| Crystal | Method | Mean atomic volume [Å3/atom] | measured |
|---|---|---|---|
| beta-pyrochlore KOs2O6 | r2SCAN | 14.3 | volume = 14.25 Å³/atom (diffraction) |